DFT results

rhombohedral ordered Cd₀.₈Hg₀.₂Se₀.₄Te₀.₆ (space group R3m, No. 160), at 1 GPa by HSE06 hybrid DFT -> volume 32.1 A^3/atom
hexagonal HfSi₂ (hafnium disilicide) (space group P6₂22, No. 180) by r2SCAN meta-GGA -> density of electronic states g(E) within roughly 0.2 eV on either side of the Fermi level 0.316 states/eV per atom
monoclinic Zr₂FeSi₂ (space group C2/m, No. 12), [001] axis strained uniaxially by -1.5% by PET-OMat-S (machine-learned potential) -> E_strain 2.419 meV per atom, stress along the uniaxial loading direction (positive for tension) -3.251 GPa
rhombohedral CdRhF₆ (space group R3̄, No. 148) by PBEsol+DMFT -> maximum long-time d-shell magnetic moment in the paramagnetic phase 0.916 μ_B, instantaneous d-shell moment (maximum over sites) 1.348 μ_B
tetragonal HfTaMn₂ (space group P4/mmm, No. 123) by PET-OMat-S (machine-learned potential) -> volume 15.0 A^3/atom
orthorhombic WAs₂ (tungsten diarsenide) (space group Cmc2₁, No. 36) by r2SCAN-L -> computed band gap Eg 0.00 eV
tetragonal NiPtAl₂ (space group P4/mmm, No. 123) by LDA (VWN) -> density of electronic states g(E) within roughly 0.2 eV on either side of the Fermi level 0.414 states/eV per atom, mean magnitude of the group velocity on the Fermi surface 6.637 10⁵ m/s
tetragonal V₂FeNi₃ (space group P4/mmm, No. 123) by DFT (PBEsol) -> magnetic moment 0.51 Bohr magnetons per atom
tetragonal ordered CsSrP₀.₅As₀.₅ (space group P4mm, No. 99) by B1WC -> volume 38.7 A^3/atom
triclinic C₂₄H₁₂Cl₄N₄O₂S₈ (space group P1̄, No. 2), at 6 GPa by BEEF-vdW -> density of electronic states g(E) within roughly 0.4 eV on either side of the Fermi level 0.067 states/eV per atom
tetragonal ordered In₀.₇₅Al₀.₂₅As₀.₅Sb₀.₅ (space group P4̄m2, No. 115) by DFT-LDA -> formation enthalpy -0.16 eV per atom
Ga5Al3Te3Se5 (space group P3m1), at 1 GPa by M06-SX -> computed band gap Eg 1.14 eV
InGa4N2As3 (space group R3m), +2.4% uniaxial strain along [11-20] by N12 -> E_strain 1.160 meV per atom, stress along the uniaxial loading direction (positive for tension) 1.327 GPa
monoclinic As₃N₅ (space group C2/c, No. 15) by DFT (PBEsol) -> me* 0.34 m0
orthorhombic Ba₂ZnS₃ (space group Pnma, No. 62), (001) plane strained biaxially by +1.6%, remaining dimensions unchanged by optB88-vdW -> computed minimum vertical band gap 2.029 eV [observed: unstrained Ba2ZnS3 (Pnma): band gap = 3.18 eV (powder, optical absorption spectrum)]
tetragonal ordered Hf₂.₅Zr₀.₅Rh₂ (space group P4/mmm, No. 123) by DFT (PBEsol) -> density of electronic states g(E) within roughly 0.2 eV on either side of the Fermi level 0.741 states/eV per atom